{"formula": "Ag3Cu2NiSn2", "sg": "Pm", "case": "-1.5% biaxial strain in the (001) plane", "xc": "PBE", "lattice constant a [Å]": 4.962, "lattice constant b [Å]": 4.497, "lattice parameter c [Å]": 5.955, "ρ_calc [g/cm³]": 9.334, "nearest-neighbor distance averaged over all atoms [Å]": 2.746, "shortest bond length from Cu to its first coordination sphere [Å]": 2.691}
{"formula": "VNbC2", "sg": "Imma", "xc": "PET-OMAD-S (machine-learned potential)", "volume [Å³ per atom]": 10.0}
{"formula": "alpha-tantalum", "measured": "volume = 18.01 Å³/atom (diffraction)", "xc": "WC", "volume [Å³ per atom]": 17.8}
{"formula": "Ti3Mo3Al4", "sg": "Amm2", "xc": "PET-MAD-S 1.6 (machine-learned potential)", "ΔE_f [eV per atom]": -0.26}
{"formula": "L12 PtFe3", "sg": "Pm-3m", "measured": "saturation moment per atom = 2.24 μB (Cu3Au type, 0 K, ordered state)", "xc": "PW91", "net magnetization [μB per atom]": 2.12}
{"formula": "ordered MnSe0.5Te0.5", "sg": "R3m", "xc": "MACE-MPA-0 (machine-learned potential)", "remark": "not the ground state; without LO-TO splitting", "highest phonon wavenumber at q = 0 (without LO–TO splitting) [cm^-1]": 201}
{"formula": "Ca2RuNbO6", "sg": "I4/m", "xc": "SevenNet-l3i5 (machine-learned potential)", "volume [Å³ per atom]": 12.3}
{"formula": "InGa3S4", "sg": "P3m1", "xc": "PBE+D3(BJ)", "ΔE_f [eV per atom]": -0.68}